Simulation summary

Y2Mo3Sn4 [Immm] by r2SCAN → volume 22.8 Å³/atom
Ac2Zr3O9 [P-3c1] by r2SCAN → volume 15.2 Å³/atom
GeWO4 [Pmmn] by r2SCAN+D4 → volume 16.5 Å³/atom
LiCdGa4 [P-6m2] by r2SCAN → volume 18.6 Å³/atom
CaMgTa2O6 [R3] by r2SCAN → volume 11.8 Å³/atom
K2Sr2Pt [R-3m] by r2SCAN+rVV10 → volume 50.5 Å³/atom
Al2Te5 [C2/m] by r2SCAN+rVV10 → volume 32.5 Å³/atom
lithium orthoniobate [I-42m] by r2SCAN+rVV10 → volume 11.2 Å³/atom [measured: Li3NbO4 (C2/m): volume = 9.39 Å³/atom (20 K, diffraction)]